First-principles data

In3AlP4 [P-43m] by B3LYP (remark: without LO-TO splitting) => highest zone-center phonon frequency 377 cm-1
trigonal YGdO2Se [P3m1] by r2SCAN => largest atomic moment 6.86 μB, magnetisation 0.00 T, lead of parallel spins over the best other order -3 meV per magnetic atom
orthorhombic GaCu32Li16Ge3Si12 [Fmmm] by r2SCAN, for the best-conducting or the mean polarisation => energy of the lowest plasmon for the best-conducting or the mean polarisation 2.15 eV
ScHfN2 [P4/nmm] by r2SCAN => net magnetic moment 0.0 μB/atom
orthorhombic AlZn2PSe2 [Cmc2_1], carriers: electrons by PBEsol, with the gap widened to HSE06's => electronic permittivity with the gap widened to HSE06's 6.3, static permittivity with the gap widened to HSE06's 9.1
Ni3InGe2 [P6/mmm] by r2SCAN => volume 15 Å³/atom
monoclinic GaNaSi7P2 [P2_1/m] by HSE06 => formation energy -0.2 eV/atom
monoclinic AlGaBaLiNaO2N2 [P2/m], temperature: 300 by HSE06 => lattice thermal conductivity in its best direction at 300 K by the Boltzmann equation in HSE06 10.58 W/(m K), mean lattice thermal conductivity with one isotope of each element at 300 K by the Boltzmann equation in HSE06 6.21 W/(m K), share of the heat-carrying phonons' scattering that is by four-phonon collisions at 300 K by the Boltzmann equation in HSE06 6.0 %, free path beyond which half of the heat is carried at 300 K by the Boltzmann equation in HSE06 32.7 nm, lattice thermal conductivity along a at 300 K by the Boltzmann equation in HSE06 3.99 W/(m K), lattice thermal conductivity along b at 300 K by the Boltzmann equation in HSE06 10.58 W/(m K)
orthorhombic WTiGe2Si2 [F222] by r2SCAN => shear modulus 111 GPa, Young's modulus 270 GPa
trigonal Nb2Sc [P-3m1] by r2SCAN => formation energy 0.1 eV/atom
triclinic Ti2ZrO6 [P1] by r2SCAN+rVV10 => bulk modulus 150 GPa
tetragonal strontium tungstate [I4_1/amd], temperature: 300 by Boltzmann equation in PET-MAD, on a structure that the potential relaxed and DFT didn't => share of the lattice thermal conductivity that is tunnelling between modes at 300 K by the Boltzmann equation in a learned potential 10.24 %, share of the heat-carrying phonons' scattering that is by four-phonon collisions at 300 K by the Boltzmann equation in a learned potential 20.4 %, free path beyond which half of the heat is carried at 300 K by the Boltzmann equation in a learned potential 12.1 nm, lattice thermal conductivity along a at 300 K by the Boltzmann equation in a learned potential 2.14 W/(m K), lattice thermal conductivity along b at 300 K by the Boltzmann equation in a learned potential 2.14 W/(m K), lattice thermal conductivity along c at 300 K by the Boltzmann equation in a learned potential 3.15 W/(m K); vs lab value: SrWO4 (I41/a): thermal conductivity = 3.133 W/(m K) (in the basal plane, 303.15 K, laser flash diffusivity with DSC specific heat), thermal conductivity = 2.95 W/(m K) (along c, at 303 K, by the laser flash method, on a single crystal)